[r2SCAN+U with independent particles and r2SCAN+U's gap, where absorption reaches 1 per μm] hübnerite (MnO4W) (remark: by direct transitions alone, 0.12 eV above the indirect gap): photon energy at which the absorption coefficient reaches 1 μm⁻¹ = 2.71 eV
[HSE06] strontium aluminum oxide (SrAl12O19) (P63mc): theoretical band gap Eg = 6.5 eV [measured: SrAl12O19 (magnetoplumbite, P63/mmc): band gap = 7.6 eV (approximate)]
[r2SCAN] As3Mg2PSn2 (C2): E_form = -0.4 eV/atom
[r2SCAN] intermetallic PdGa (P213): crystallographic density Dx = 9.92 g/cm3, ΔE vs. competing phases = -75 meV/atom, cohesive energy = 4.13 eV/atom, electronic density of states at the Fermi level N(EF) = 0.26 per eV per atom
[Boltzmann equation in r2SCAN] CdCu2Se3SnTe (Cm) (remark: without scattering by electrons): max-to-min anisotropy ratio of the phonon thermal conductivity at 300 K from r²SCAN BTE calculations = 1.14, lattice contribution to the thermal conductivity along the least conducting axis at 300 K, calculated by solving the BTE with the r²SCAN functional = 3.86 W m-1 K-1, r²SCAN-calculated mean κph at 300 K = 4.19 W m-1 K-1
[r2SCAN] Ru2O5 (C2/c): B0 = 170 GPa
[r2SCANh] 4H-SZn (P63mc): mean atomic volume = 20 Å3/atom [measured: volume = 19.81 Å³/atom (4-layer polytype, diffraction)]
[r2SCAN+U] copper vanadium oxide (CuV5O12) (C2): theoretical direct band gap = 0.55 eV
[PBEsol] chalcopyrite GeSb2Zn (I-42d), wavelength: 633, thickness: 10: power reflection coefficient at 633 nm = 41 %, plasmonic figure of merit −ε′/ε″ at 633 nm = 0.00, lightness L* = 72, CIELAB a* = -1, CIE 1976 colour parameter b* = -3, C* = 3
[r2SCAN] intermetallic Y6CoBi2 (P-62m): hyperbolic window width ΔE = 0.00 eV, C* = 3, lightness L* = 70, CIELAB a* = 3, CIE 1976 colour parameter b* = 0.0, minimum plasma energy over polarizations = 1.36 eV
[r2SCAN+rVV10, at 0 K, by one route] potassium gadolinium iodide (K3GdI6) (C2): Ps = 3.6 μC/cm2
[r2SCAN] Li3Ta4O12 (P1) (remark: the magnetic order is undecided): net magnetization = 0.1 Bohr magnetons per atom
[r2SCAN] intermetallic Sr3Ir (Cmcm): mean atomic volume = 37 Å3/atom
[r2SCAN+rVV10] scandium gallium oxide (ScGaO3) (Pna21): highest longitudinal piezoelectric stress constant = 0.26 C/m2, maximum longitudinal piezoelectric strain coefficient = 2.87 pC/N, maximum piezoelectric voltage constant g33 = 23.3 mV m/N, largest shear component of the piezoelectric tensor dij = 3.7 pC/N, piezoelectric d coefficient for hydrostatic loading = 0.6 pC/N, maximum thickness-mode coupling k_t² for longitudinal bulk acoustic waves = 0.2 %
[HSE06] CdHg2STe2 (Cmc21): theoretical band gap Eg = 0.7 eV
[G0W0 from r2SCAN] NiAs-type STi: band narrowing at EF from r2SCAN to G0W0 = 3 %, occupied bandwidth from G₀W₀ on top of r²SCAN = 8.58 eV, Fermi-level renormalisation factor Z from single-shot GW on r²SCAN = 0.649